{"formula": "rock-salt NiO", "xc": "DFT (r2SCAN)", "lattice constant a [Å]": 4.164, "expt.": "a = 4.181 Å (rock salt)"}
{"formula": "K2Mo2O7", "sg": "P-1", "xc": "r2SCAN+D3", "lattice constant a [Å]": 6.920, "lattice constant b [Å]": 7.196, "lattice constant c [Å]": 7.499, "cell angle α [degrees]": 82.51, "cell angle β [degrees]": 67.82, "cell angle γ [degrees]": 85.38}
{"formula": "CaGa₂O₄ (calcium gallium oxide)", "sg": "Pna2₁, #33", "xc": "PBE+D3", "lattice constant a [Å]": 10.381, "lattice constant b [Å]": 7.740, "lattice constant c [Å]": 9.177, "expt.": "a = 10.189, b = 7.725, c = 9.032 Å (diffraction, on the paper's own axes)"}
{"formula": "NaB3O5", "sg": "P21/c", "xc": "rev-vdW-DF2", "lattice constant a [Å]": 8.909, "lattice constant b [Å]": 11.130, "lattice constant c [Å]": 12.131, "cell angle β [degrees]": 90.00}
{"formula": "zabuyelite (Li₂CO₃)", "xc": "hybrid DFT (HSE06)", "lattice constant a [Å]": 8.289, "lattice constant b [Å]": 4.961, "lattice constant c [Å]": 6.256, "cell angle β [degrees]": 114.14, "expt.": "a = 8.345, b = 4.975, c = 6.16 Å (4 K, neutron powder diffraction, on the paper's own axes)"}
{"formula": "OsAl₂ intermetallic", "sg": "I4/mmm, #139", "xc": "rev-vdW-DF2", "lattice constant a [Å]": 3.174, "lattice constant c [Å]": 8.307, "expt.": "a = 3.162, c = 8.302 Å (MoSi2 type)"}
{"formula": "MnPSe₃", "sg": "R3̄, #148", "xc": "DFT (r2SCAN)", "lattice constant a [Å]": 6.389, "lattice constant c [Å]": 20.961, "expt.": "a = 6.38 Å"}
{"formula": "cubic Cu₃N", "xc": "revPBE", "lattice constant a [Å]": 3.859, "expt.": "a = 3.813 Å (anti-ReO3 type)"}
{"formula": "Co₃Sn₂S₂ (cobalt tin sulfide)", "sg": "R3̄m, #166", "xc": "MS2", "lattice constant a [Å]": 5.359, "lattice constant c [Å]": 13.108, "expt.": "a = 5.375 Å (shandite, X-ray diffraction)"}
{"formula": "LiYbW₂O₈ (lithium ytterbium tungsten oxide)", "sg": "P2/c, #13", "xc": "r2SCANh", "lattice constant a [Å]": 4.952, "lattice constant b [Å]": 5.853, "lattice constant c [Å]": 10.820, "cell angle β [degrees]": 114.71}
{"formula": "D022 VPt₃", "xc": "r2SCAN+D4", "lattice constant a [Å]": 3.851, "lattice constant c [Å]": 7.888, "expt.": "a = 3.846, c = 7.796 Å"}
{"formula": "cubanite (CuFe₂S₃)", "sg": "Pnma, #62", "xc": "PBE+D3", "remark": "D3 may have made this false", "lattice constant a [Å]": 6.159, "lattice constant b [Å]": 10.725, "lattice constant c [Å]": 6.205, "expt.": "a = 6.234, b = 11.12, c = 6.468 Å (diffraction, on the paper's own axes)"}
{"formula": "B2 CoAl", "sg": "Pm-3m", "xc": "r2SCAN+rVV10", "lattice constant a [Å]": 2.828, "expt.": "a = 2.85 Å (CsCl type)"}
{"formula": "Ba₂V₂Te₂O₁₁", "sg": "P2₁/m, #11", "xc": "optB86b-vdW", "lattice constant a [Å]": 7.465, "lattice constant b [Å]": 7.674, "lattice constant c [Å]": 9.561, "cell angle β [degrees]": 93.62}
{"formula": "gray As", "sg": "R-3m", "xc": "DFT (r2SCAN)", "remark": "it relaxed far from the starting structure", "lattice constant a [Å]": 3.589, "lattice constant c [Å]": 15.343, "expt.": "a = 3.76, c = 10.55 Å (α (A7), hexagonal axes)"}
{"formula": "helvite (Be₃Mn₄Si₃O₁₂S)", "xc": "B3LYP", "lattice constant a [Å]": 8.327, "expt.": "a = 8.294 Å (helvine)"}
{"formula": "jacobsite (MnFe₂O₄)", "xc": "r2SCAN+D3", "remark": "D3 may have made this false", "lattice constant a [Å]": 8.436, "expt.": "a = 8.499 Å (jacobsite, spinel, 298 K, X-ray diffraction)"}
{"formula": "A15 V₃Sn", "xc": "rVV10", "lattice constant a [Å]": 4.979, "expt.": "a = 4.975 Å (diffraction)"}
{"formula": "beta′-CuZn", "xc": "OFR2", "lattice constant a [Å]": 2.903, "expt.": "a = 2.959 Å (quoted from ICSD)"}
{"formula": "Pr₃Ga₃Ge₂O₁₀S₃", "sg": "P6̄2c, #190", "xc": "RPBE", "lattice constant a [Å]": 10.342, "lattice constant c [Å]": 7.536}
{"formula": "CsGdHgSe₃ (cesium gadolinium mercury selenide)", "sg": "Cmcm, #63", "xc": "DFT (PBE)", "lattice constant a [Å]": 4.347, "lattice constant b [Å]": 16.365, "lattice constant c [Å]": 11.240, "expt.": "a = 4.238, b = 15.73, c = 11.011 Å (153 K, diffraction, on the paper's own axes)"}
{"formula": "half-Heusler YPtSb", "xc": "DFT (r2SCAN)", "lattice constant a [Å]": 6.584, "expt.": "a = 6.532 Å (powder)"}
{"formula": "α-Ag₃VO₄", "xc": "BEEF-vdW", "lattice constant a [Å]": 10.719, "lattice constant b [Å]": 5.150, "lattice constant c [Å]": 10.343, "cell angle β [degrees]": 116.55, "expt.": "a = 10.188, b = 4.975, c = 10.201 Å (single crystal, 153 K, single-crystal X-ray diffraction, on the paper's own axes)"}
{"formula": "D019 YAl3", "sg": "P63/mmc", "xc": "DFT (PBE)", "lattice constant a [Å]": 6.317, "lattice constant c [Å]": 4.573, "expt.": "a = 6.276, c = 4.582 Å (Ni3Sn type, single crystal, X-ray diffraction)"}
{"formula": "hematite (Fe₂O₃)", "xc": "LAK", "lattice constant a [Å]": 5.056, "lattice constant c [Å]": 13.909, "expt.": "a = 5.03, c = 13.75 Å (hematite, XRD database card)"}
{"formula": "stage-1 RbC₈", "xc": "revTPSS", "lattice constant a [Å]": 4.968, "lattice constant b [Å]": 8.605, "lattice constant c [Å]": 22.609, "expt.": "a = 4.94, c = 22.73 Å (KC8 type, on the paper's own axes)"}
{"formula": "ε-FeSi", "sg": "P213", "xc": "optB88-vdW", "lattice constant a [Å]": 4.458, "expt.": "a = 4.484 Å (cubic B20, 300 K, powder x-ray diffraction)"}
{"formula": "SbF3", "sg": "Ama2", "xc": "MS2", "lattice constant a [Å]": 7.135, "lattice constant b [Å]": 7.457, "lattice constant c [Å]": 4.924, "expt.": "a = 7.26, b = 7.46, c = 4.95 Å (single crystal, single-crystal diffraction, on the paper's own axes)"}
{"formula": "cooperite (PtS)", "xc": "vdW-DF3-opt2", "lattice constant a [Å]": 3.493, "lattice constant c [Å]": 6.134, "expt.": "a = 3.469, c = 6.109 Å (tetragonal, B17)"}
{"formula": "Heusler Pd2ZrAl", "sg": "Fm-3m", "xc": "DFT (PBEsol)", "lattice constant a [Å]": 6.385, "expt.": "a = 6.406 Å (polycrystal, powder XRD)"}
{"formula": "rock-salt LaSb", "xc": "LAK", "lattice constant a [Å]": 6.669, "expt.": "a = 6.49 Å (powder, X-ray diffraction)"}
{"formula": "chalcopyrite-type ZnSiP₂", "xc": "SCAN", "lattice constant a [Å]": 5.360, "lattice constant c [Å]": 10.440, "expt.": "a = 5.4, c = 10.44 Å"}